Computed values

Compound & Space group & Case & Theory & Remark & Result & experiment \\
\hline
Mo2WRu3Ni6 & C2/m & - & RPA@r²SCAN & - & energy of mixing from WRuNi2 and MoRuNi2 in the P4/mmm structure -21.06 meV/atom & - \\
MgRuIrSn & F$\bar{4}$3m, #216 & - & r²SCAN+SOC & - & formation energy -0.30 eV per atom & - \\
VRuGe & P$\bar{6}$m2, #187 & - & HSE06 & - & density of states within about 0.2 eV of the Fermi level 0.465 states/eV per atom; mean Fermi velocity 5.774 10⁵ m/s; shear modulus (Hill average) 72.53 GPa; Young's modulus (Hill average) 197.2 GPa; elastic constant C11 411.3 GPa; elastic constant C12 291.9 GPa & - \\
Hf$_7$TiN$_4$ & Imm2, #44 & - & PET-MAD-S 1.6 (machine-learned potential) & - & formation energy -1.37 eV per atom & - \\
BaZn & Pm$\bar{3}$m, #221 & - & HISS & - & computed band gap 0.00 eV & - \\
zinc-blende GaSb & F-43m & +4.5% shear strain between [110] and [001] & MACE-MPA-0 (machine-learned potential) & without LO-TO splitting & highest zone-center phonon 202 cm⁻¹ & unstrained GaSb (zinc blende, F-43m): highest zone-centre phonon = 225.6 cm⁻¹ (Raman scattering) \\
Lu$_3$TlC & Pm$\bar{3}$m, #221 & lattice fixed to that of La$_3$TlC & PBEsol & - & density of states within about 0.2 eV of the Fermi level 0.163 states/eV per atom & - \\
open-framework Si (Si24) & Cmcm & +0.8% uniaxial strain along [010] & r²SCAN & - & volume 21.8 Å³ per atom & unstrained Si (Fd-3m): volume = 20.02 Å³/atom (298 K, diffraction) \\